Calculated properties

YSeCl (#59) by rev-vdW-DF2 => arithmetic mean of the Voigt and Reuss shear moduli 14.29 GPa, modulus of elasticity (Hill average) 36.64 GPa, median ħω of optical transitions 5.771 eV, ν_H 0.282
Mn5SeTe4 (I-4m2), on the lattice of Cd5SeTe4 by DFT-PBEsol => arithmetic mean of the Voigt and Reuss shear moduli 13.28 GPa, modulus of elasticity (Hill average) 34.30 GPa, elastic stiffness constant C11 47.39 GPa, elastic stiffness constant C12 13.45 GPa, elastic stiffness constant C13 21.50 GPa, elastic stiffness constant C33 39.12 GPa
Cd3Zn2Se2Te3 (Imm2) by Stillinger-Weber (force field) => arithmetic mean of the Voigt and Reuss shear moduli 21.99 GPa, modulus of elasticity (Hill average) 57.56 GPa, ν_H 0.309, polycrystalline longitudinal sound velocity 3.717 km s⁻¹, shear sound speed (polycrystalline) 1.954 km s⁻¹, Debye temperature derived from elastic moduli 211.5 K
LaCr2AlO6 (#146) by DFT-PBEsol (remark: not the ground state) => arithmetic mean of the Voigt and Reuss shear moduli 89.98 GPa, modulus of elasticity (Hill average) 233.7 GPa, elastic stiffness constant C11 329.3 GPa, elastic stiffness constant C12 143.3 GPa, elastic stiffness constant C13 130.7 GPa, elastic stiffness constant C33 281.8 GPa
Ir3Zn4 (#166) by PET-OMat-S (machine-learned potential) => arithmetic mean of the Voigt and Reuss shear moduli 43.91 GPa, modulus of elasticity (Hill average) 120.6 GPa, elastic stiffness constant C11 249.1 GPa, elastic stiffness constant C12 141.1 GPa, elastic stiffness constant C13 104.5 GPa, elastic stiffness constant C33 231.9 GPa
CuAlSTe (#1) by MACE-MPA-0 (machine-learned potential) => arithmetic mean of the Voigt and Reuss shear moduli 20.76 GPa, modulus of elasticity (Hill average) 55.17 GPa, maximum zone-centre vibrational frequency of the computational cell 417.3 1/cm, total energy with respect to the I212121-ordered phase 30.38 meV atom⁻¹, ν_H 0.329, polycrystalline longitudinal sound velocity 4.272 km s⁻¹
Ti2MnPt2CuSn2 (#115) by MACE-MPA-0 (machine-learned potential) => arithmetic mean of the Voigt and Reuss shear moduli 39.30 GPa, modulus of elasticity (Hill average) 107.2 GPa, elastic stiffness constant C11 190.6 GPa, elastic stiffness constant C12 88.12 GPa, elastic stiffness constant C13 114.7 GPa, elastic stiffness constant C33 160.7 GPa
Ta (#229) by CHGNet 0.3.0 (machine-learned potential) => arithmetic mean of the Voigt and Reuss shear moduli 26.91 GPa, modulus of elasticity (Hill average) 77.17 GPa, elastic stiffness constant C11 225.4 GPa, elastic stiffness constant C12 179.6 GPa, elastic stiffness constant C44 29.94 GPa, ν_H 0.434 [lab value: shear modulus 69 GPa (annealed), Young's modulus 186 GPa (body-centered cubic, 298 K), C11 260.2 GPa (bcc, 298 K), C12 156 GPa (bcc), C44 82.5 GPa (at 25 °C, by ultrasonic pulse superposition, on a single crystal), Poisson's ratio 0.351 (bcc)]